{"compound": "hexagonal MoLaC₂", "space_group": "P6₃/mmc", "method": "r2SCAN", "total magnetic moment per atom [μB/atom]": 0.00}
{"compound": "Nd3Tm3AuBi2", "space_group": "P-62m", "method": "r2SCAN", "remark": "4f moments left out", "total magnetic moment per atom [μB/atom]": 0.55}
{"compound": "orthorhombic ZrYLiO₄", "space_group": "Cmc2₁", "method": "r2SCAN", "total magnetic moment per atom [μB/atom]": 0.00}
{"compound": "rhombohedral CrMoAt₆", "space_group": "R3", "method": "r²SCAN+rVV10", "total magnetic moment per atom [μB/atom]": 0.75}
{"compound": "orthorhombic yttrium(III) telluride (Y₂Te₃)", "space_group": "Immm", "method": "r2SCAN", "total magnetic moment per atom [μB/atom]": 0.00}
{"compound": "tetragonal Al₈Co₄Zr", "space_group": "I4/mmm", "method": "r2SCAN", "total magnetic moment per atom [μB/atom]": 0.00}
{"compound": "hexagonal CaKAs", "space_group": "P-6m2", "method": "r2SCAN", "total magnetic moment per atom [μB/atom]": 0.00}
{"compound": "AgAuP2O6", "space_group": "Cm", "method": "PBE", "total magnetic moment per atom [μB/atom]": 0.00}
{"compound": "tetragonal SnNb₃H", "space_group": "P4₂/mmc", "method": "r2SCAN", "total magnetic moment per atom [μB/atom]": 0.00}
{"compound": "tetragonal magnesium indium telluride (MgIn₂Te₄)", "space_group": "I-4", "method": "HSEsol", "total magnetic moment per atom [μB/atom]": 0.00}
{"compound": "hexagonal terbium hydroxide", "method": "r2SCAN", "remark": "4f moments left out", "total magnetic moment per atom [μB/atom]": 0.00, "experiment": "saturation moment per atom 1.286 μB (single crystal, along c, saturation magnetization in fields up to 14 kG)"}
{"compound": "rhombohedral GaScZnO₄", "space_group": "R3m", "method": "HSE06", "total magnetic moment per atom [μB/atom]": 0.00}
{"compound": "triclinic C₂NS₂Cl₃", "space_group": "P-1", "method": "r²SCAN+D3", "total magnetic moment per atom [μB/atom]": 0.00}
{"compound": "orthorhombic PdMgSr", "space_group": "Pnma", "method": "PBE", "total magnetic moment per atom [μB/atom]": 0.00}
{"compound": "tetragonal TaZrTe", "space_group": "P4/nmm", "method": "r²SCAN+rVV10", "total magnetic moment per atom [μB/atom]": 0.00}
{"compound": "trigonal GaLi₇Si", "space_group": "P3m1", "method": "r2SCAN", "total magnetic moment per atom [μB/atom]": 0.00}